Calculations on C3Si2 (space group R3m) with GFN1-xTB (tight binding) yield a calculated max. energy gap near EF of 0.855 eV and a calculated gap between the highest occupied and lowest unoccupied levels of 0.855 eV.

Calculations on a Nb substitutional on Zr in cubic CaZrO3 (x_Nb = 25%) with GGA-PBEsol yield a calculated max. energy gap near EF of 2.947 eV and a calculated gap between the highest occupied and lowest unoccupied levels of 0.000 eV.

Calculations on delta-GaSe (space group P6_3mc) with PBE+D3(BJ) yield a calculated max. energy gap near EF of 0.815 eV and a calculated gap between the highest occupied and lowest unoccupied levels of 0.815 eV. Experiment gives GaSe (P63mc) a band gap of 2.3 eV (film, 3 layers, 77 K, scanning tunnelling spectroscopy).

Calculations on a C substitutional on As (6-fold site) in As2S3 (space group C2/m) (on 1 of 12 sublattice sites) with LDA yield a calculated max. energy gap near EF of 0.665 eV and a calculated gap between the highest occupied and lowest unoccupied levels of 0.000 eV. As measured, undoped As2S3 (amorphous) has an optical gap of 2.34 eV (optical absorption).

With rVV10, we obtain for an As substitutional on Te (site 1 of 2) in a sheet of GeSb2Se2Te2 (on 1 of 8 sublattice sites) a calculated max. energy gap near EF of 0.693 eV and a calculated gap between the highest occupied and lowest unoccupied levels of 0.000 eV.

Calculations on WO3 (space group P4/nmm) (under -0.8% of biaxial strain in the (001) plane) with LDA yield a calculated max. energy gap near EF of 0.552 eV and a calculated gap between the highest occupied and lowest unoccupied levels of 0.552 eV. Experiment gives unstrained WO3 (γ, monoclinic I) a band gap of 2.6 eV (298 K).

With PBE0+D4, we obtain for a freestanding sheet of BN a calculated max. energy gap near EF of 6.294 eV and a calculated gap between the highest occupied and lowest unoccupied levels of 6.294 eV.

Calculations on neutral antisite Ga on the In sublattice in InGaAl2O6 (space group R3) (40-site supercell) with PBE+D3(BJ) yield a calculated max. energy gap near EF of 3.205 eV and a calculated gap between the highest occupied and lowest unoccupied levels of 3.205 eV.

With HSE06@PBE, we obtain for a neutral S vacancy in orthorhombic SiS2 (36-site supercell) a calculated max. energy gap near EF of 3.760 eV and a calculated gap between the highest occupied and lowest unoccupied levels of 3.760 eV.

Calculations on ordered Hf0.5Zr0.5O2 (space group P-4m2) with HSE06@PBE yield a calculated max. energy gap near EF of 6.318 eV and a calculated gap between the highest occupied and lowest unoccupied levels of 6.318 eV.

Calculations on ordered GeS0.5Se0.5 (space group Pmn2_1) with rev-vdW-DF2 yield a calculated max. energy gap near EF of 0.767 eV and a calculated gap between the highest occupied and lowest unoccupied levels of 0.767 eV. In experiments on GeS0.5Se0.5 (alloy, Pnma), the band gap is 1.38 eV (polarised absorption and photoreflectance).

Calculations on an As substitutional on O (site 4 of 4) in HfZr2TiO8 (space group P2) (x_As = 12.5%) with HSE yield a calculated max. energy gap near EF of 1.423 eV and a calculated gap between the highest occupied and lowest unoccupied levels of 0.000 eV.

Calculations on a neutral Al vacancy (site 1 of 3) in Al7Te10 (space group R32) (34-atom cell) with LDA yield a calculated max. energy gap near EF of 1.198 eV and a calculated gap between the highest occupied and lowest unoccupied levels of 0.000 eV.

Calculations on a S substitutional on Se (10-fold site) in Y2Se2HI (space group Pmm2) (on 1 of 8 sublattice sites) with HSE06@PBE yield a calculated max. energy gap near EF of 1.119 eV and a calculated gap between the highest occupied and lowest unoccupied levels of 1.119 eV.

With r²SCAN, we obtain for a neutral As vacancy (next to 3 Al and 1 In) in In2Al4P3As3 (space group Cm) (36-site supercell) (remark: doubtful: the moment doesn't fit the electron count, so bands are partly filled on this k-mesh) a calculated max. energy gap near EF of 0.688 eV and a calculated gap between the highest occupied and lowest unoccupied levels of 0.000 eV.

Calculations on a neutral interstitial O atom in InGa5Sc2N8 (space group P-42m) (32-site supercell) with GGA-PBE yield a calculated max. energy gap near EF of 1.738 eV and a calculated gap between the highest occupied and lowest unoccupied levels of 1.738 eV.

With HSE06@PBE, we obtain for a S substitutional on O (site 2 of 3) in beta-Li3PO4 (space group Pmn2_1) (on 1 of 16 sublattice sites) a calculated max. energy gap near EF of 6.356 eV and a calculated gap between the highest occupied and lowest unoccupied levels of 6.356 eV. In experiments on undoped Li3PO4 (Pnma), the optical gap is 8.16 eV (single crystal, 293 K, optical absorption edge at K = 100 cm-1).

With HSE, we obtain for ordered ZnS0.5Se0.5 (space group P3m1) (+1% biaxial strain in the (0001) plane) a calculated max. energy gap near EF of 2.605 eV and a calculated gap between the highest occupied and lowest unoccupied levels of 2.605 eV.

Calculations on Ga5AlN6 (space group R3) with HSE yield a calculated max. energy gap near EF of 3.589 eV and a calculated gap between the highest occupied and lowest unoccupied levels of 3.589 eV.

Calculations on a neutral O vacancy (next to 1 Hf, 1 O and 2 Si) in HfTiSi2O8 (space group Cmmm) (24-atom cell) with PBE0 yield a calculated max. energy gap near EF of 2.661 eV and a calculated gap between the highest occupied and lowest unoccupied levels of 1.197 eV.

Calculations on a Sb substitutional on As in Al3P2As (space group P3m1) (on 1 of 4 sublattice sites) with HSEsol yield a calculated max. energy gap near EF of 1.501 eV and a calculated gap between the highest occupied and lowest unoccupied levels of 1.501 eV.

Calculations on a neutral Te vacancy in Hg2SeTe (space group R3m) (28-atom cell) with HSE03 yield a calculated max. energy gap near EF of 0.444 eV and a calculated gap between the highest occupied and lowest unoccupied levels of 0.444 eV.

Calculations on Na3VO4 (space group I-42m) with vdW-DF-cx yield a calculated max. energy gap near EF of 3.981 eV and a calculated gap between the highest occupied and lowest unoccupied levels of 3.981 eV.

Calculations on WMo3S4Se4 (space group P3m1) with PBE+D3(BJ) yield a calculated max. energy gap near EF of 0.506 eV and a calculated gap between the highest occupied and lowest unoccupied levels of 0.506 eV.

With LDA, we obtain for a Ga substitutional on Si in GeSiN2O (space group P2_1) (on 1 of 6 sublattice sites) a calculated max. energy gap near EF of 3.598 eV and a calculated gap between the highest occupied and lowest unoccupied levels of 0.036 eV.

With r²SCAN, we obtain for a Ge substitutional on Si (site 1 of 2) in MgSiO3 (space group Imm2) (on 1 of 6 sublattice sites) a calculated max. energy gap near EF of 4.755 eV and a calculated gap between the highest occupied and lowest unoccupied levels of 4.755 eV. When undoped MgSiO3 (enstatite, Pbca) is measured, the band gap is 8.8 eV (300 K, normal-incidence specular reflectance).

Calculations on ordered In0.25Ga0.75Te (space group P3m1) with PBE+D3(BJ) yield a calculated max. energy gap near EF of 0.215 eV and a calculated gap between the highest occupied and lowest unoccupied levels of 0.215 eV.

With r²SCAN, we obtain for ordered Ge0.25Si0.75 (space group P2_1/m) a calculated max. energy gap near EF of 0.515 eV and a calculated gap between the highest occupied and lowest unoccupied levels of 0.515 eV.

Calculations on a neutral Ge vacancy (site 1 of 3) in ordered Ge1.5Si1.5N4 (space group Pm) (28-site supercell) with HSE (remark: doubtful: the moment doesn't fit the electron count, so bands are partly filled on this k-mesh) yield a calculated max. energy gap near EF of 2.649 eV, a calculated gap between the highest occupied and lowest unoccupied levels of 0.000 eV, a total spin moment ms of the cell of 3 Bohr magnetons and a highest spin moment of any atom of 0.717 Bohr magnetons.

With rVV10, we obtain for Ge8S2Se3Te3 (space group Pm) a calculated max. energy gap near EF of 0.613 eV and a calculated gap between the highest occupied and lowest unoccupied levels of 0.613 eV.

Calculations on CdZnW2O8 (space group P2) with PBE0@PBE yield a calculated max. energy gap near EF of 5.370 eV and a calculated gap between the highest occupied and lowest unoccupied levels of 5.370 eV.

Calculations on PbSnSeTe (space group R3m) with r²SCAN yield a calculated max. energy gap near EF of 0.380 eV and a calculated gap between the highest occupied and lowest unoccupied levels of 0.380 eV.